compound; symmetry; system; theory; remark; result; lab value
rhombohedral VZrCN; R3m; +1% uniaxial strain along [0001]; TPSS; -; "D(E) averaged from about 0.2 eV below to about 0.2 eV above E_F 0.447 states/eV per atom; average Fermi velocity 3.980 10⁵ m/s; energy difference ΔE with respect to the unstrained lattice 1.266 meV atom⁻¹; uniaxial stress σ (positive in tension) 3.929 GPa"; -
monoclinic AuAl; P2_1/m; +1.5% uniaxial strain along [001]; HSE; -; average volume per atom 17 Å³/atom; -
monoclinic Ag3P11; Cm; -3% biaxial strain in the (001) plane; mTASK; -; reciprocal of the direction-averaged inverse hole effective mass 0.333 m_0; -
hexagonal CaMgGa4; P6/mmm; -; r²SCAN; -; average volume per atom 20 Å³/atom; -
tetragonal BaIrGa6; P4/mmm; -; r²SCAN; -; D(E) averaged from about 0.2 eV below to about 0.2 eV above E_F 0.353 states/eV per atom; -
triclinic C12H8N2O4; P-1; at 4 GPa; PBEsol+D3(BJ); doubtful; reciprocal of the direction-averaged inverse hole effective mass 4.351 m_0; -
IrSi2; Fm-3m; -; MACE-MPA-0 (machine-learned potential); -; "longitudinal wave speed c_L in a polycrystal 5.133 km/s; transverse acoustic velocity v_T in polycrystalline form 1.885 km/s; Debye temperature (elastic) 254.3 K"; -
rhombohedral LaNiO3; R-3c; -1.5% biaxial strain in the (0001) plane; GGA-PBEsol; -; "D(E) averaged from about 0.2 eV below to about 0.2 eV above E_F 0.369 states/eV per atom; energy difference ΔE with respect to the unstrained lattice 4.861 meV atom⁻¹; mean in-plane stress σ_∥ (positive = tensile) -4.591 GPa"; -
rhombohedral MnNiS2; R-3m; -; GGA-PBEsol; -; net magnetization 0.6 μB per atom; -
orthorhombic NaIn2Br3; Immm; Immm order; r²SCAN; -; average volume per atom 33 Å³/atom; -
triclinic C2F6Hg2O6S2; P-1; at 3 GPa; r2SCAN+D3(BJ); -; "longest F bond length in the first coordination shell 1.332 angstrom; ΔV/V -12.54 %"; -
hexagonal InGaS3; P6_1; -4.5% uniaxial strain along [0001], other dimensions held; WC; -; reciprocal of the direction-averaged inverse hole effective mass 1.491 m_0; -
cubic perovskite barium metasilicate; Pm-3m; -; GAM; -; electron effective mass 0.17 m_0; -
tetragonal Pb4ZnS3Se2; I4mm; on the lattice of Pb4CdS3Se2; GGA-PBEsol; -; calculated band gap 0.2 eV; -
1T-tin disulfide; -; +1.2% shear strain between [1-100] and [11-20]; TASK; -; calculated band gap 2.3 eV; unstrained SnS2 (P-3m1): band gap = 2.28 eV (single crystal, 300 K, indirect, XPS and IPES)
orthorhombic Li2Ba2AsBi; Amm2; -; BEEF-vdW; -; electron effective mass 0.35 m_0; -
CrMo2O8; P-3m1; on the lattice of WMo2O8; rev-vdW-DF2; -; "reflectance at 589 nm 19.15 %; n(589 nm) 2.485; absorption index k at 589 nm 0.386; n(193 nm) 1.556; absorption index k at 193 nm 1.100"; -
trigonal In2Sn2O5; P-3m1; on the lattice of In2Zn2O5; r2SCAN+rVV10; -; "mean nearest-neighbour (NN) spacing 2.193 angstrom; avg. NN distance at the Sn site (6 neighbors) 2.381 angstrom"; -
Fe2Sb3; R-3c; +1.5% biaxial strain in the (0001) plane, other dimensions held; GGA-PBEsol; -; net magnetization 0.2 μB per atom; -
monoclinic Mn5Ge2; C2/c; -; GGA-PBEsol; doubtful; net magnetization 0.2 μB per atom; Mn5Ge2 (κ, low-temperature phase): saturation moment per atom = 0.14 μB (100 K, N-type ferrimagnet, compensation point 395 K)
hexagonal Cu3Sn; P6_3/mmc; +3% shear strain between [0001] and [11-20]; r²SCAN; -; "energy difference ΔE with respect to the unstrained lattice 2.791 meV atom⁻¹; σ_shear 2.020 GPa"; -
monoclinic HfSi6C3Ge4; Cm; -; MS1; -; calculated band gap 0.0 eV; -
Zn2SnSiO6; R3; -; rigid-ion Morse (force field); without LO-TO splitting; highest phonon wavenumber at q = 0 (without LO–TO splitting) 860 cm-1; -
rhombohedral ZnGa2Se4 (zinc gallium selenide); R3m; -; optB88-vdW; -; average volume per atom 25 Å³/atom; -
tetragonal Sn2GePb; I-42d; +0.75% uniaxial strain along [001]; TM; -; D(E) averaged from about 0.2 eV below to about 0.2 eV above E_F 0.102 states/eV per atom; -
monoclinic Mg2MnCl6; C2/m; spins alternating (010) planes; rev-vdW-DF2; -; calculated band gap 1.8 eV; -
tetragonal ZrNiGe2; P4/nmm; -; DFT-LDA; -; D(E) averaged from about 0.2 eV below to about 0.2 eV above E_F 0.621 states/eV per atom; -
orthorhombic IrGe; Pnma; -; vdW-DF2; -; average volume per atom 18 Å³/atom; volume = 15.37 Å³/atom (diffraction)
orthorhombic Mg5Ag6Cd; Immm; -; GGA-PBEsol; -; Debye temperature (elastic) 283.2 K; -
rhombohedral La2PbZrO6; R3; -; r²SCAN; -; "strong-absorption onset (α = 10 μm⁻¹) 3.628 eV; reflectance at 589 nm 15.60 %; n(589 nm) 2.305; absorption index k at 589 nm 0.000; n(193 nm) 2.305; absorption index k at 193 nm 1.472"; -
Mg4ZnSe2Te3; Cm; -; GGA-PBEsol; -; electron effective mass 0.17 m_0; -
orthorhombic Ta3Ti2W3; Immm; -; HSE; -; D(E) averaged from about 0.2 eV below to about 0.2 eV above E_F 0.694 states/eV per atom; -